Calculated properties

SrCuSF (P4/nmm); r²SCAN; volume 16.8 Å³ per atom; vs measured: volume = 16.94 Å³/atom (diffraction)
Sr24ZnIr7O48 (P-1); r²SCAN (remark: the magnetic order is undecided); largest atomic moment 1.15 μB; magnetisation 0.05 T; lead of parallel spins over the best other order -22 meV per magnetic atom
AgGaTe2 (I-42d), no spin; r2SCAN+rVV10; calculated band gap 0.78 eV; vs measured: AgGaTe2 (chalcopyrite, I-42d): band gap = 1.32 eV (direct)
PbGeS2 (P21/c); r²SCAN; volume 24.8 Å³ per atom
Ba2Mg15Al2 (R-3m), (10-11) surface; r²SCAN; surface energy 0.69 J/m²
ordered ZnSiAs0.5P1.5 (C2); the study of doping limits (r2SCAN, against HSE06's band edges); n-type doping limit below the conduction-band bottom 0.13 eV; p-type doping limit above the valence-band top -0.09 eV; higher doping limit 0.13 eV
Cu2BeSiTe4 (I-42m), neutral Te vacancy (V_Te); r2SCAN+rVV10; change of the net moment by a vacancy 0.00 μB
BiWSbO6 (C2); r²SCAN; formation energy -1.82 eV per atom
MnP-type palladium monosilicide; LDA; formation energy -0.64 eV per atom; vs measured: formation enthalpy = -57.7 kJ/mol, or -0.299 eV/atom (298 K)
Mg4ZnSe5 (Cmc21), (310) surface; r2SCAN+rVV10; surface energy 0.59 J/m²
3C-carborundum, substitutional Mn on the Si site (Mn_Si); r2SCAN, against HSE06's band edges; defect's donor level, below the conduction-band bottom 0.68 eV; defect's acceptor level, above the valence-band top 2.01 eV; defect's deepest level, from the nearer band edge 0.68 eV
Nb2Sn (100) surface (P42/mnm); r²SCAN; work function 4.27 eV
ordered BaZr0.75Ti0.25O3 (P4/mmm); HSE06; calculated band gap 3.33 eV
Mg16NS15 (Fmm2); r2SCANh; formation energy -1.55 eV per atom
Tl5Hg2I4Br5 (I4/mcm); HSE06; calculated band gap 2.80 eV
ZnSbO2Cl (P21/m); r2SCAN+rVV10; shear modulus 27 GPa; Young's modulus 70 GPa
samarium orthochromite (SmCrO3) (Pnma); HSE06 (remark: 4f levels left out); calculated least direct gap 4.49 eV
stannite CZGeS (110) surface; r²SCAN (remark: on (110), next to Cu, S and Zn); energy of H2's fragments side by side in r2SCAN -0.25 eV
Tl2O3 (Ia-3); r2SCAN+rVV10; bulk modulus 135 GPa; vs measured: bulk modulus = 147 GPa (powder, equation of state)
KNi3Ge2 (P63/mmc); r²SCAN; magnetic moment 0.00 μB per atom
Cu2ZnSiSeS3 (Pc), neutral Cu vacancy; r²SCAN; change of the net moment by a vacancy 0.00 μB
alpha-Fe2O3 (R-3c), (0001) surface; r2SCAN+U; surface energy 1.40 J/m²; vs measured: Fe2O3 (R-3c): mean surface energy = 1.35 J/m² (300 K)
Y2OS2 (P21/c); DD-RSH-CAM with spin-orbit coupling; calculated excess of the least direct gap over the band gap by DD-RSH-CAM 0.10 eV
CuGa5Se8 (P-42m); the study of doping limits (r2SCAN, against HSE06's band edges); n-type doping limit below the conduction-band bottom 0.38 eV; p-type doping limit above the valence-band top 0.25 eV; lower doping limit 0.25 eV